GdRh3C (Pm-3m): theory against experiment

### Lattice constant a
| source | value | notes |
|---|---|---|
| lab | 4.148 Å | cubic perovskite, powder XRD |
| lab | 4.142 Å | cubic perovskite, 300 K, powder XRD |
| PBEsol | 4.135 Å | calculated |

### Net moment
| source | value | notes |
|---|---|---|
| lab | 1.368 μB | saturation moment per atom, cubic perovskite, ceramic, 2 K, isothermal magnetisation |
| lab | 1.402 μB | saturation moment per atom, cubic perovskite, powder, in a saturating field, SQUID magnetometry |
| PBEsol+U+SOC | 1.394 μB/atom | calculated |
| PBEsol | 1.402 μB/atom | calculated |
| HSE06 | 1.401 μB/atom | calculated |
| r2SCAN | 0 μB/atom | calculated |
| MS-B86bl | 1.405 μB/atom | calculated |

### Resistivity at 300 K
| source | value | notes |
|---|---|---|
| lab | 180 μΩ cm | polycrystal, 295 K |
| PBEsol | 22 μΩ cm | calculated |

### Band gap
| source | value | notes |
|---|---|---|
| lab | 0 eV | metallic, no gap |
| PBEsol+U+SOC | 0.00 eV | calculated |
| MS-B86bl | 0.00 eV | calculated |
| PBEsol | 0.00 eV | calculated |
| r2SCAN | 0.00 eV | calculated |